C5H8BrCuF2NO2 (P21/m): calculated and measured properties

Volume: calculated: r2SCAN+rVV10 10.31 Å³/atom | measured: 10.76 Å³/atom (89 K, diffraction)